## Ni₃PdPt₃Si₂ (I4̄m2), under 6 GPa pressure
DFT-PBEsol results
power reflection coefficient at 589 nm: 63.98 %
index of refraction at 589 nm: 2.622
imaginary part of the refractive index at 589 nm: 3.999
index of refraction at 193 nm: 1.334
imaginary part of the refractive index at 193 nm: 1.687

## MoSe2 (C2/m), on the lattice of MoTe2
mBEEF results
DOS within ~0.2 eV of E_F: 0.389 states/eV per atom

## Al₄Co₄TaTi₃ (Pmm2), biaxial ε_∥ = -0.5%, (001) plane
PET-OMat-S (machine-learned potential) results
average volume per atom: 13.9 Å³/atom

## Al₂FeNi (P4/mmm)
hybrid DFT (HSE06) results
remark: doubtful: it includes the strain energy of another functional's geometry
enthalpy of formation: -0.33 eV atom⁻¹
measured: AlFe0.5Ni0.5 (alloy, Pm-3m): formation enthalpy -89 kJ/mol (high-temperature direct synthesis calorimetry)

## Rh (Fm3̄m)
DFT-PBEsol results
average volume per atom: 13.5 Å³/atom
measured: volume 13.75 Å³/atom (diffraction)

## CuInS₂SeSr (Cmcm)
PET-OMat-S (machine-learned potential) results
average volume per atom: 22.5 Å³/atom

## Co₄GaMn₃ (P4/mmm)
SevenNet-l3i5 (machine-learned potential) results
bulk modulus: 87 GPa

## HfN₄TiV₂ (Pmm2), ε_[001] = -1.6%, uniaxial
DFT (r2SCAN) results
DOS within ~0.2 eV of E_F: 0.596 states/eV per atom
energy relative to the unstrained structure: 3.405 meV/atom
uniaxial stress (+ tensile, − compressive): -6.973 GPa

## BaPd2Ga (R-3m), -1.5% biaxial strain in the (0001) plane, other dimensions held
DFT (r2SCAN) results
computed E_g: 0.00 eV

## Ag₂Se₂Sr (C2/c)
DFT (LDA) results
remark: doubtful: it includes the strain energy of another functional's geometry
enthalpy of formation: -0.79 eV atom⁻¹

## BaNb₄O₁₂Sr (P2/m), biaxial ε_∥ = -2.4%, (100) plane
hybrid DFT (HSE06) results
computed minimum direct energy gap: 4.761 eV
measured: unstrained Ba0.5Sr0.5Nb2O6 (alloy, P4bm): smallest direct gap 4.4 eV (photoelectrolysis quantum efficiency)

## S₃SeSnV (Ima2), biaxial ε_∥ = -2%, (001) plane
DFT (r2SCAN) results
average volume per atom: 21.8 Å³/atom

## Cl₆HgRbTl (P312)
hybrid DFT (HSE06) results
average volume per atom: 33.3 Å³/atom

## Mg₇Sn (Fm3̄m), biaxial ε_∥ = +2%, (001) plane
DFT-PBEsol results
DOS within ~0.2 eV of E_F: 0.401 states/eV per atom
energy relative to the unstrained structure: 3.612 meV/atom
average in-plane stress (σ_xx + σ_yy)/2 (tensile > 0): 1.042 GPa

## C24H20ClNO2Se2 (P-1)
vdW-DF-cx results
remark: doubtful: it includes the strain energy of another functional's geometry
enthalpy of formation: 0.04 eV atom⁻¹

## CdSeTe₄Zn₄ (Imm2)
Stillinger-Weber (force field) results
remark: without LO-TO splitting
ω_max(Γ): 301 1/cm